According to MACE-MPA-0+D3(BJ) (machine-learned potential), Sc2CaO4 (Fd-3m, no. 227) has a longitudinal sound speed in the polycrystalline material of 7.394 km s⁻¹, a polycrystalline shear wave velocity of 3.555 km s⁻¹ and an elastic Debye temperature θD of 501.5 K.
At the PET-OMAD-S (machine-learned potential) level, Zr6C (P-31m, no. 162) shows a Voigt–Reuss–Hill shear modulus of 41.12 GPa, a VRH-averaged elastic modulus E of 107.3 GPa, an elastic stiffness constant C11 of 145.3 GPa, an elastic stiffness constant C12 of 64.70 GPa, an elastic stiffness constant C13 of 59.98 GPa and an elastic stiffness constant C33 of 168.7 GPa.
At the optPBE-vdW level, VTe2 (P-6m2, no. 187) (without spin polarization) shows a volume per atom of 27.1 Å^3/atom. When VTe2 (C2/m) is measured, the volume is 24.47 Å³/atom (diffraction).
According to r²SCAN+D3(BJ), C4H4O2 (P21) has a conduction-band effective mass of 1.83 mₑ.
According to r²SCAN+SOC, RuV2 (I4/mmm, no. 139) has a density of electronic states g(E) within roughly 0.2 eV on either side of the Fermi level of 0.700 states/eV per atom.
At the HLE17 level, C3H9BrSn (P21/m) shows a calculated bandgap of 5.07 eV.
According to N12, Pb4Sn3S6Se (Cm) has a volume per atom of 26.0 Å^3/atom.
At the DFT (r2SCAN) level, AlFe2B2 MAB phase shows a net magnetic moment μ of 0.60 μB/atom. As measured, AlFe2B2 (Cmmm) has a saturation moment per atom of 0.5 μB (orthorhombic AlFe2B2 type, powder, SQUID magnetometry).
At the optB86b-vdW level, TiVAs2 (Pmc2_1, no. 26) (constrained to the VCrAs2 lattice) shows a density of electronic states g(E) within roughly 0.2 eV on either side of the Fermi level of 0.723 states/eV per atom.
According to hybrid DFT (HSE06), Co3Pt5 (Pmm2) (remark: doubtful: the cell isn't fully relaxed) has a net magnetic moment μ of 1.07 μB/atom.
According to rev-vdW-DF2, MgSn2O3 (C2/m) (-3% biaxial strain in the (001) plane, other dimensions held) has a calculated bandgap of 1.60 eV.
According to OFR2, Au3PSe4 (Pmn2_1, no. 31) has a formation energy of 0.05 eV per atom.
According to DFT (r2SCAN), Li2S (P6_3/mmc, no. 194) has a Voigt–Reuss–Hill shear modulus of 24.95 GPa, a VRH-averaged elastic modulus E of 61.83 GPa, an energy relative to the Fm-3m phase of 185.2 meV atom⁻¹, a Poisson's ratio (Voigt–Reuss–Hill average) of 0.239 and a longitudinal sound speed in the polycrystalline material of 6.719 km s⁻¹.
According to WC, Hf4MoWPb2 (P4/mmm) has a calculated bandgap of 0.00 eV.
At the RPA@PBEsol level, VSi2 (I4/mmm) (remark: doubtful: it includes the strain energy of another functional's geometry) shows an energy relative to the P6422 phase of 71.82 meV atom⁻¹.
At the DFT (r2SCAN) level, MgCu3S3Te (P3m1) shows a volume per atom of 20.4 Å^3/atom.
At the DFT (PBEsol) level, VTi3O8 (Immm, no. 71) (constrained to the HfTi3O8 lattice) shows a net magnetic moment μ of 0.08 μB/atom.
At the DFT (PBEsol) level, AgPtIr2Mo4 (Pmm2, no. 25) shows a volume per atom of 14.8 Å^3/atom.
At the MACE-MPA-0 (machine-learned potential) level, Ta2Re4W (C2/m) shows a Voigt–Reuss–Hill shear modulus of 125.0 GPa, a VRH-averaged elastic modulus E of 334.5 GPa, a Poisson's ratio (Voigt–Reuss–Hill average) of 0.337, a longitudinal sound speed in the polycrystalline material of 5.141 km s⁻¹, a polycrystalline shear wave velocity of 2.547 km s⁻¹ and an elastic Debye temperature θD of 338.6 K.
According to r²SCAN+rVV10, Ge3O4 (Pbam) has a calculated Eg^dir of 1.861 eV.
According to rev-vdW-DF2, SnCd2MgSe4 (Imm2, no. 44) has a density of electronic states g(E) within roughly 0.2 eV on either side of the Fermi level of 0.165 states/eV per atom.
At the vdW-DF3-opt2 level, SnAl2CaO6 (P-3m1, no. 164) shows a conduction-band effective mass of 0.32 mₑ.
At the MACE-MPA-0 (machine-learned potential) level, LuYLi2S4 (I-4m2, no. 119) shows a volume per atom of 20.0 Å^3/atom.
According to DFT (PBEsol), In5C3P (P63mc) has a formation energy of 0.77 eV per atom.
According to r²SCAN-L, PbH3Br (Cmc21) has a conduction-band effective mass of 0.42 mₑ.
At the DFT (PBEsol) level, Sn4Mn3PdY2 (P-4m2, no. 115) shows a net magnetic moment μ of 1.03 μB/atom.
According to GFN1-xTB (tight binding), In3BP3As (Amm2, no. 38) has a lowest zone-center optical phonon frequency (negative if imaginary) of -56.94 cm-1.
At the Buckingham (force field) level, anatase TiO2 (-1% biaxial strain parallel to (001)) shows a volume per atom of 11.2 Å^3/atom. When unstrained TiO2 (I41/amd) is measured, the volume is 12.01 Å³/atom (diffraction).
According to PBEsol+D3, MgSnF6 (R-3) (remark: doubtful: it relaxed to a cell whose proportions differ from the given one's by over 8%) has an elastic stiffness constant C33 of 100.4 GPa, an elastic stiffness constant C44 of 55.40 GPa, a Poisson's ratio (Voigt–Reuss–Hill average) of 0.212, a longitudinal sound speed in the polycrystalline material of 4.718 km s⁻¹, a polycrystalline shear wave velocity of 2.853 km s⁻¹ and an elastic Debye temperature θD of 402.7 K.
At the DFT (PBEsol) level, Sn2Cu3Pd4 (C2/m, no. 12) (+2% biaxial strain parallel to (100)) shows a density of electronic states g(E) within roughly 0.2 eV on either side of the Fermi level of 0.291 states/eV per atom and a direction-averaged in-plane stress σip (positive for tension) of 4.574 GPa.
At the PET-OMAD-S+D3(BJ) (machine-learned potential) level, ordered Al0.25Ga0.75SCl (Cm, no. 8) shows a volume per atom of 22.1 Å^3/atom.
According to vdW-DF, Co2S (Cmcm, no. 63) (P = 8 GPa) has a density of electronic states g(E) within roughly 0.2 eV on either side of the Fermi level of 0.891 states/eV per atom.